How well do first-principles methods describe C12H13Fe2NO6S2 (P-1)?

Volume. In the lab it is 11.97 Å³/atom (150 K, diffraction). Calculations give 11.29 Å³/atom with r2SCAN+rVV10.